Calculated properties

r2SCAN+rVV10 predicts that Sc2Te3 (space group No. 70) has a formation energy per atom of -1.44 eV atom⁻¹.
r2SCAN+U gives MnGeO3 (space group C2/c) a volume per atom of 11.9 Å3/atom. Experimentally, MnGeO3 (Pbca) has a volume of 12.07 Å³/atom (diffraction).
r2SCAN, of the electrons alone, at long wavelengths gives Y3BiO6 (space group R-3) a refractive index of 2.086 and a birefringence Δn of 0.020.
r2SCAN gives GaGdGe (space group No. 156) a volume per atom of 21.4 Å3/atom.
the study of doping limits (r2SCAN, against HSE06's band edges) gives SnZnMgO4 (space group No. 95) a lowest Fermi level attainable by p-type doping, referenced to the VBM of 1.61 eV and an n-type doping limit below the CBM of -0.27 eV.
HSE06, as a correction to r2SCAN+rVV10 gives a (110)-oriented surface of chalcopyrite CdSiAs2 an E_vac − E_VBM (HSE06) of 5.31 eV and an electron affinity (EA) from the HSE06 hybrid functional of 3.79 eV. Experiment gives CdSiAs2 (chalcopyrite, I-42d) an electron affinity of 3.85 eV.
r2SCAN predicts that RhFeSr3O6 (space group No. 167) has a bulk elastic modulus of 127 GPa.
r2SCAN predicts that Ag2GaAlS4 (space group I-4) has a bulk elastic modulus of 69 GPa.